monoclinic In₂Al₈P₅Sb₅ (Cm, monoclinic), +1.5% uniaxial deformation along [010] | r²SCAN | mean atomic volume: 26 Å3/atom
CsGaF4 (I-4m2) | PBE | total (electronic + ionic) dielectric constant: 7
In₆Se₅S, two-dimensional (2D) nanosheet, uniaxially strained by -2% along a shortest lattice vector | r²SCAN | electron effective mass: 0.21 m_e
cubic InBr (indium bromide) (Pm-3m, cubic) | PBEsol | ΔEf: -0.8 eV atom⁻¹; vs expt.: InBr (Cmcm): formation enthalpy = -173.6 kJ/mol, or -0.8996 eV/atom (298 K)
orthorhombic Na₂CuO₂ (sodium copper oxide) (Immm, orthorhombic) | PBE | magnetization M: 0.2 μB/atom
HfPtS₄ (hafnium platinum sulfide), two-dimensional (2D) nanosheet, in-plane strain: +0.5%, biaxial | RPBE | valence band maximum below the vacuum level: 6.2 eV
eta-AuSn₄ (Ccce, orthorhombic), under biaxial strain of -3.6% in the (100) plane, other dimensions fixed | PET-MAD-S 1.6 (machine-learned potential) | total energy per atom referenced to zero strain: 28.04 meV atom⁻¹ | mean in-plane normal stress in the tension-positive convention: -5.319 GPa
tetragonal Ti-Ru-Cu compound TiRu₂Cu (P4/mmm, tetragonal) | PET-MAD-S 1.6 (machine-learned potential) (remark: without LO-TO splitting) | highest Γ-point phonon frequency: 242 cm⁻¹
tetragonal SnO₂ (tin oxide) (P4₂/nmc, tetragonal) | MACE-MPA-0 (machine-learned potential) | mean atomic volume: 12 Å3/atom; vs expt.: SnO2 (P42/mnm): volume = 11.91 Å³/atom (diffraction)
GeBiSbTe₄, two-dimensional (2D) nanosheet | r²SCAN | unit-cell parameter a: 4.308 angstrom | average nearest-neighbor distance ⟨dNN⟩: 3.013 angstrom | thickness between the outermost atoms: 10.93 angstrom
rhombohedral ordered Ta₀.₅Nb₀.₅C (R-3m, rhombohedral), biaxially strained by +1.5% in the (0001) plane | LDA | unit-cell parameter a: 3.165 angstrom | c: 15.13 angstrom | D_calc: 11.31 g/cm^3 | average nearest-neighbor distance ⟨dNN⟩: 2.216 angstrom | shortest center-to-vertex distance in the C coordination polyhedron: 2.211 angstrom | longest C–X distance (X = first-shell neighbor): 2.229 angstrom
cubic Zr-Tl compound Zr₃Tl (Pm-3n, cubic) | LDA | mean atomic volume: 21 Å3/atom
tetragonal Ti₂CdN₂ (titanium cadmium nitride) (P4mm, tetragonal) | PET-OMAD-S (machine-learned potential) (remark: without LO-TO splitting) | highest Γ-point phonon frequency: 646 cm⁻¹
monoclinic ordered Sn₀.₇₅Ge₀.₂₅O (Cm, monoclinic) | rev-vdW-DF2 | unit-cell parameter a: 5.374 angstrom | lattice constant b: 5.369 angstrom | c: 9.460 angstrom | D_calc: 5.995 g/cm^3 | average nearest-neighbor distance ⟨dNN⟩: 2.147 angstrom | conventional unit cell angle β: 90.14 °
orthorhombic SrCa₂Cu₃O₆ (strontium calcium copper oxide) (Cmmm, orthorhombic) | MACE-MPA-0 (machine-learned potential) | K0: 122 GPa
ordered WSe₁.₅S₀.₅, two-dimensional (2D) nanosheet, in-plane strain: +2%, biaxial | PET-OMAD-S (machine-learned potential) | lowest Γ-point phonon frequency excluding acoustic modes (imaginary reported as negative): 97.64 cm⁻¹
orthorhombic YRe₂SiC (Cmcm, orthorhombic), -1.5% uniaxial deformation along [100] | PBEsol | longest C–X distance (X = first-shell neighbor): 1.932 angstrom | mean lateral strain ε_lat: 0.505 %
As₂O₃, two-dimensional (2D) nanosheet | HSE06 | conduction band minimum below the vacuum level: 1.3 eV
zincblende Si₀.₅Ge₀.₅ (F-43m, cubic), biaxially strained by +1.6% in the (001) plane | Tersoff (force field) | total energy per atom referenced to zero strain: 5.065 meV atom⁻¹ | mean in-plane normal stress in the tension-positive convention: 2.342 GPa
orthorhombic ordered Cu₂Sb₀.₂₅As₀.₇₅ (Amm2, orthorhombic), biaxially strained by -0.5% in the (010) plane | PBE | electronic density of states near the Fermi level (within about 0.4 eV): 0.329 states/eV per atom | total energy per atom referenced to zero strain: 0.390 meV atom⁻¹ | mean in-plane normal stress in the tension-positive convention: -0.819 GPa
trigonal MgBrI (P3m1, trigonal), +1.6% axial strain along [11-20] at fixed cross-section | HSE06@PBE | calculated Eg^dir: 4.154 eV
tetragonal TaSbS₅ (I4mm, tetragonal), at 20 gigapascals | optB88-vdW | electronic density of states near the Fermi level (within about 0.2 eV): 0.545 states/eV per atom
rhombohedral ordered Si₀.₅Ge₀.₁₂₅Sn₀.₃₇₅ (R3m, rhombohedral), biaxially strained by -1.6% in the (0001) plane | PBEsol | electronic density of states near the Fermi level (within about 0.2 eV): 0.209 states/eV per atom | total energy per atom referenced to zero strain: 5.687 meV atom⁻¹ | mean in-plane normal stress in the tension-positive convention: -2.059 GPa
Sc2Ge2Se5 (P-3m1) | rev-vdW-DF2 | calculated bandgap energy: 0.8 eV
trigonal ordered Sn₀.₅Ge₀.₅S₂ (P-3m1, trigonal) | vdW-DF-cx | hole eff. mass (directional harmonic avg.): 0.600 m_e
ZrTi6N7 (R-3m), at 20 GPa | PBE | volume strain εV: -6.282 %
monoclinic HgZn₅Te₆ (mercury zinc telluride) (Pm, monoclinic) | r²SCAN | ΔEf: -0.5 eV atom⁻¹
monoclinic Cs₂Ge₂Br₃I₃ (Cm, monoclinic), biaxially strained by -1.2% in the (001) plane | PBEsol (remark: doubtful) | total energy per atom referenced to zero strain: 1.480 meV atom⁻¹
monoclinic GaY₂BN₄ (Pm, monoclinic) | PBEsol (remark: doubtful) | hole eff. mass (directional harmonic avg.): 0.681 m_e
monoclinic Sn₂Sc₂SeTe₄ (Cm, monoclinic) | PBEsol | mean atomic volume: 29 Å3/atom
hexagonal Ni-Co-In compound NiCoIn (P6₃/mmc, hexagonal) | PBE | magnetization M: 0.3 μB/atom
cubic K-Sr compound K₃Sr (Pm-3m, cubic) | MACE-MPA-0 (machine-learned potential) | Voigt–Reuss–Hill shear modulus: 1.77 GPa | Hill Young's modulus EH: 4.64 GPa | c11: 5.57 GPa | c12: 3.42 GPa | c44: 2.46 GPa | Poisson's ratio νH in the Hill approximation: 0.313